Sc2Cu6Ge in C2/m, at p = 6 GPa
functional: r²SCAN
lattice constant a: 8.426 Å
lattice constant b: 5.163 Å
lattice constant c: 5.752 Å
density: 7.310 g/cm³
mean distance to the nearest neighbour: 2.414 Å
shortest distance from Sc to its first shell of neighbours: 2.703 Å

Cu8Ge in I4/mmm, at p = 10 GPa
functional: r²SCAN
lattice constant a: 7.472 Å
lattice constant c: 3.615 Å
density: 9.559 g/cm³
mean distance to the nearest neighbour: 2.476 Å
shortest distance from Ge to its first shell of neighbours: 2.505 Å
longest distance from Ge to its first shell of neighbours: 2.533 Å

Zn3STe2 in C222, -2.25% (001) biaxial strain
functional: HSE06
lattice constant a: 4.148 Å
lattice constant b: 6.865 Å
lattice constant c: 9.541 Å
density: 5.909 g/cm³
mean distance to the nearest neighbour: 2.537 Å
shortest distance from S to its first shell of neighbours: 2.440 Å

CuGa2AsSe2 in I-4m2
functional: r²SCAN
lattice constant a: 3.966 Å
lattice constant c: 16.92 Å
density: 5.439 g/cm³
mean distance to the nearest neighbour: 2.420 Å

Ni2AgCu5 in Pmm2, -3% [100] uniaxial strain
functional: r²SCAN
lattice constant a: 2.521 Å
lattice constant b: 3.577 Å
lattice constant c: 10.45 Å
density: 9.566 g/cm³
mean distance to the nearest neighbour: 2.483 Å
shortest distance from Ag to its first shell of neighbours: 2.521 Å

Ti4PdCu in P4/mmm
functional: r²SCAN
lattice constant a: 2.925 Å
lattice constant c: 10.97 Å
density: 6.394 g/cm³
mean distance to the nearest neighbour: 2.738 Å
shortest distance from Pd to another atom: 2.779 Å

In5GaAlP7 in R3m
functional: r²SCAN
lattice constant a: 4.084 Å
lattice constant c: 70.21 Å
density: 4.360 g/cm³
mean distance to the nearest neighbour: 2.468 Å
shortest distance from Al to its first shell of neighbours: 2.356 Å
longest distance from Al to its first shell of neighbours: 2.457 Å

La2AlSi in Amm2, -1.5% (010) biaxial strain
functional: r²SCAN
lattice constant a: 6.848 Å
lattice constant b: 4.705 Å
lattice constant c: 13.38 Å
density: 5.127 g/cm³
mean distance to the nearest neighbour: 2.873 Å
shortest distance from Al to its first shell of neighbours: 2.602 Å

Sc2Si4O11 in P-1, +1.6% [100] uniaxial strain
functional: r²SCAN+D3(BJ)
lattice constant a: 5.373 Å
lattice constant b: 5.282 Å
lattice constant c: 9.800 Å
density: 2.573 g/cm³
mean distance to the nearest neighbour: 1.667 Å
shortest distance from Sc to its first shell of neighbours: 1.818 Å

Hf7AlC2N2 in Pmm2, at p = 4 GPa
functional: r²SCAN
lattice constant a: 3.247 Å
lattice constant b: 7.537 Å
lattice constant c: 7.323 Å
density: 12.31 g/cm³
mean distance to the nearest neighbour: 2.167 Å
shortest distance from Hf to its first shell of neighbours: 2.164 Å

Be2SnPbAs4 in I-4, at 1 GPa
functional: HSE06
lattice constant a: 5.608 Å
lattice constant c: 11.30 Å
density: 6.015 g/cm³
mean distance to the nearest neighbour: 2.352 Å
shortest distance from Be to its first shell of neighbours: 2.253 Å
longest distance from Be to its first shell of neighbours: 2.264 Å

C16H2Br2F10N4 in P-1, at p = 4 GPa
functional: HSE06+D3
lattice constant a: 4.607 Å
lattice constant b: 8.320 Å
lattice constant c: 9.697 Å
density: 2.774 g/cm³
mean distance to the nearest neighbour: 1.337 Å
shortest distance from C to its first shell of neighbours: 1.076 Å
measured: C16H2Br2F10N4 (P-1): a = 4.959, b = 8.559, c = 10.259 Å (single crystal, 100 K, single-crystal X-ray diffraction, on the paper's own axes)

Ca4Ni4Al in C2/m
functional: r²SCAN
lattice constant a: 10.60 Å
lattice constant b: 4.104 Å
lattice constant c: 8.896 Å
density: 3.817 g/cm³
mean distance to the nearest neighbour: 2.589 Å
β of the conventional cell: 108.3 °

GeSn3TeSe3 in Amm2
functional: r²SCAN
lattice constant a: 4.198 Å
lattice constant b: 12.08 Å
lattice constant c: 8.810 Å
density: 5.896 g/cm³
mean distance to the nearest neighbour: 2.823 Å

PbCdSe2 in P3m1, at p = 2 GPa
functional: HSE06
lattice constant a: 4.317 Å
lattice constant c: 23.88 Å
density: 6.173 g/cm³
mean distance to the nearest neighbour: 2.727 Å
shortest distance from Cd to its first shell of neighbours: 2.614 Å
longest distance from Cd to its first shell of neighbours: 2.686 Å

Cd4MnPd5 in P4/mmm, no spin
functional: GGA-PBEsol
lattice constant a: 2.894 Å
lattice constant c: 18.68 Å
density: 11.00 g/cm³
mean distance to the nearest neighbour: 2.743 Å